{"compound": "Ga₂Al₂PN₃(110) slab", "space_group": "Fmm2, no. 42", "system": "t_film = 7.2 Å", "method": "HSE06@PBE", "calculated lowest direct bandgap [eV]": 1.529}
{"compound": "Ga₂NP(112̄0) slab", "space_group": "P3m1, no. 156", "system": "t_film = 7.1 Å", "method": "DFT (PBEsol)", "calculated lowest direct bandgap [eV]": 1.061}
{"compound": "ordered Hg₀.₅Zn₀.₅Se(112̄0) slab", "space_group": "R3m, no. 160", "system": "t_film = 8.3 Å", "method": "hybrid DFT (HSE06)", "calculated lowest direct bandgap [eV]": 1.929}
{"compound": "w-BN", "space_group": "P6₃mc, no. 186", "method": "HSE06@PBE", "calculated lowest direct bandgap [eV]": 9.905, "observed": "BN (hexagonal (h-BN), P63/mmc): smallest direct gap 6.4 eV (film, 300 K, photocurrent spectroscopy)"}
{"compound": "ordered GaTe₀.₅Se₀.₅", "space_group": "R3m, no. 160", "system": "isolated sheet, 2 monolayers", "method": "DFT (LDA)", "calculated lowest direct bandgap [eV]": 0.896, "observed": "GaTe0.5Se0.5 (alloy, monoclinic, C2/m): band gap 1.8 eV (nanostructure, photoluminescence)"}
{"compound": "BaPCl(010) slab", "space_group": "Cc, no. 9", "system": "t_film = 4.7 Å", "method": "HSE06@PBE", "calculated lowest direct bandgap [eV]": 2.030}
{"compound": "AgP2", "space_group": "P21/c", "method": "HSE06@PBE", "calculated lowest direct bandgap [eV]": 1.325}
{"compound": "ordered Sn₀.₅Si₀.₅O₂(010) slab", "space_group": "Cmmm, no. 65", "system": "t_film = 9.6 Å", "method": "PBE0@PBE", "calculated lowest direct bandgap [eV]": 4.120}
{"compound": "TiSi₃C₄(112̄0) slab", "space_group": "P3m1, no. 156", "system": "t_film = 7.8 Å", "method": "hybrid DFT (HSE06)", "calculated lowest direct bandgap [eV]": 1.636}
{"compound": "HfTiO4", "space_group": "C2", "system": "(100) surface, 4.9 Å film", "method": "DFT (PBEsol)", "calculated lowest direct bandgap [eV]": 3.890}
{"compound": "Ge₂Sb₄Se₃Te₅", "space_group": "Cm, no. 8", "system": "isolated sheet, 1L", "method": "HSE06@PBE", "calculated lowest direct bandgap [eV]": 1.135}
{"compound": "Mg₃SSeTe", "space_group": "P3m1, no. 156", "method": "DFT (r2SCAN)", "calculated lowest direct bandgap [eV]": 2.038}
{"compound": "rhombohedral GeTe(112̄0) slab", "system": "t_film = 8.5 Å", "method": "DFT (r2SCAN)", "calculated lowest direct bandgap [eV]": 0.967}
{"compound": "ZnTe(110) slab", "space_group": "F4̄3m, no. 216", "system": "t_film = 4.4 Å", "method": "hybrid DFT (HSE06)", "calculated lowest direct bandgap [eV]": 3.206, "observed": "bulk ZnTe (F-43m): band gap 2.39 eV (2 K)"}
{"compound": "3R-MoSe₂", "method": "HSE06@PBE", "calculated lowest direct bandgap [eV]": 2.025, "observed": "MoSe2 (P63/mmc): smallest direct gap 1.54 eV (spectroscopic ellipsometry)"}
{"compound": "WMo₂S₂Se₄", "space_group": "Cm, no. 8", "system": "isolated sheet, 2 monolayers", "method": "HSE06@PBE", "calculated lowest direct bandgap [eV]": 2.081}
{"compound": "ordered Ge₀.₂₅Si₀.₇₅", "space_group": "R3m, no. 160", "method": "HSE06@PBE", "calculated lowest direct bandgap [eV]": 1.790}
{"compound": "Al₃PAs₂(100) slab", "space_group": "I4̄m2, no. 119", "system": "t_film = 5.9 Å", "method": "DFT (r2SCAN)", "calculated lowest direct bandgap [eV]": 0.785}
{"compound": "LiF", "space_group": "Fm-3m", "system": "(110) surface, 9.9 Å film", "method": "DFT (PBEsol)", "calculated lowest direct bandgap [eV]": 6.219, "observed": "bulk LiF (Fm-3m): band gap 14.0 eV (approximate value)"}
{"compound": "Hg3Zn2Se2Te3", "space_group": "R3m", "system": "(11-20) surface, 4.5 Å film", "method": "DFT (LDA)", "calculated lowest direct bandgap [eV]": 1.865}
{"compound": "Ga₂AlPAs₂(010) slab", "space_group": "Imm2, no. 44", "system": "t_film = 5.9 Å", "method": "HSE06@PBE", "calculated lowest direct bandgap [eV]": 1.320}
{"compound": "InAl₂P₃(112̄0) slab", "space_group": "P3m1, no. 156", "system": "t_film = 4.0 Å", "method": "HSE06@PBE", "calculated lowest direct bandgap [eV]": 2.986}
{"compound": "BP", "space_group": "P6̄m2, no. 187", "system": "isolated sheet, 1L", "method": "HSE06@PBE", "calculated lowest direct bandgap [eV]": 1.376, "observed": "BP (F-43m): smallest direct gap 4.25 eV (film, photo- and electroreflectance)"}
{"compound": "ordered W₀.₅Mo₀.₅Se₂", "space_group": "Pmma, no. 51", "system": "isolated sheet, 2 monolayers", "method": "HSE06@PBE", "calculated lowest direct bandgap [eV]": 1.784, "observed": "bulk W0.5Mo0.5Se2 (alloy, P63/mmc): smallest direct gap 1.56 eV (optical absorption at room temperature)"}
{"compound": "InGaSeTe", "space_group": "P3m1", "method": "PBE+D3(BJ)", "calculated lowest direct bandgap [eV]": 0.317}
{"compound": "wurtzite ZnSe", "method": "PBE0@PBE", "calculated lowest direct bandgap [eV]": 3.131, "observed": "band gap 2.8 eV (wurtzite)"}
{"compound": "WSeTe", "space_group": "Pnnm, no. 58", "system": "isolated sheet, 1L", "method": "DFT (LDA)", "calculated lowest direct bandgap [eV]": 1.371}
{"compound": "ZrNBr", "space_group": "Pmmn", "system": "sheet, 1 layer", "method": "PBE+D3(BJ)", "calculated lowest direct bandgap [eV]": 1.852}
{"compound": "ordered In₀.₅Ga₀.₅S(100) slab", "space_group": "Pmn2₁, no. 31", "system": "t_film = 5.7 Å", "method": "DFT (PBEsol)", "calculated lowest direct bandgap [eV]": 0.770}
{"compound": "TiGeO₄(001) slab", "space_group": "I4₁/a, no. 88", "system": "t_film = 5.1 Å", "method": "LDA+U", "calculated lowest direct bandgap [eV]": 3.013}
{"compound": "ordered Sn₀.₂₅Ge₀.₇₅Te", "space_group": "Cm, no. 8", "method": "GLLB-SC", "calculated lowest direct bandgap [eV]": 0.506}
{"compound": "Al₃PAsSb(010) slab", "space_group": "Cm, no. 8", "system": "t_film = 6.1 Å", "method": "HSE06@PBE", "calculated lowest direct bandgap [eV]": 0.925}